At the r2SCAN+U level, Cr3F8 (space group P-1) shows a cell volume per atom of 13.0 A^3/atom.
At the r2SCAN meta-GGA level, RbEu(CO3)2 (space group R-3) shows a cell volume per atom of 15.4 A^3/atom.
At the r2SCAN meta-GGA level, BeCoSi (space group Fdd2, no. 43) shows a cell volume per atom of 9.7 A^3/atom.
According to r2SCAN+U, Ba3FeO5 (space group Pnma, no. 62) has a cell volume per atom of 18.0 A^3/atom.
According to DFT (PBE), Al2Br2Cs2S3 (space group P-1, no. 2) has a cell volume per atom of 37.1 A^3/atom.
According to DFT (PBE), F4PbPd (space group I4/mcm, no. 140) has a cell volume per atom of 16.4 A^3/atom.
According to r2SCAN+rVV10, cotunnite-type CaCl2 (space group Pnma) has a cell volume per atom of 22.6 A^3/atom. In the lab, CaCl2 (Pnnm) shows a volume of 28.09 Å³/atom (diffraction).
According to r2SCAN meta-GGA, CuMnO4 (space group C2/c) has a cell volume per atom of 14.1 A^3/atom.
According to r2SCAN+rVV10, Br2NO3Tl3 (space group Amm2, no. 38) has a cell volume per atom of 22.1 A^3/atom.
According to r2SCAN+U, F6TiV (space group P-1, no. 2) has a cell volume per atom of 13.6 A^3/atom.
According to PBE+U, Cr2LiO4 (space group C2/m, no. 12) has a cell volume per atom of 10.4 A^3/atom.
At the r2SCAN+U level, BFe3O5 (space group P2/m, no. 10) shows a cell volume per atom of 10.0 A^3/atom. Experiment gives it a volume of 9.95 Å³/atom (diffraction).
At the r2SCAN meta-GGA level, Al2LiNi (space group Cmcm, no. 63) shows a cell volume per atom of 14.7 A^3/atom.
At the DFT (PBE) level, Zr4Ir7Sn6 (space group Im-3m) shows a cell volume per atom of 18.8 A^3/atom.
According to r2SCAN meta-GGA, SnSeS (space group P3m1) has a cell volume per atom of 26.1 A^3/atom.
According to DFT (PBE), phosphorus (space group Imma, no. 74) has a cell volume per atom of 16.0 A^3/atom. Experimentally, P (Cmce) has a volume of 19.03 Å³/atom (293 K, diffraction).